## GeO6PbTi2 (space group R3, rhombohedral)
r²SCAN results
computed band gap E_g: 1.73 eV

## rock-salt SrO (space group Fm-3m)
HSE results
computed band gap E_g: 4.79 eV
measured: band gap 6.1 eV (rocksalt, powder, O K-edge XES and XAS)

## AlGaSb2 (space group P3m1, trigonal)
HSE results
computed band gap E_g: 1.08 eV

## B2O7Si2 (space group Pmn21, orthorhombic)
HSE results
computed band gap E_g: 8.20 eV

## Ga2PoSi (space group I-42d, tetragonal)
HSE results
computed band gap E_g: 0.91 eV

## Be3Lu4O9 (space group Pnn2, orthorhombic)
r²SCAN0 results
computed band gap E_g: 6.99 eV

## K2P2Pd (space group Cmcm, orthorhombic), start: r²SCAN
GW (G0W0@r²SCAN) results
computed band gap E_g: 1.66 eV

## Co3ScO6 (space group C2/m)
r²SCAN results
computed band gap E_g: 1.77 eV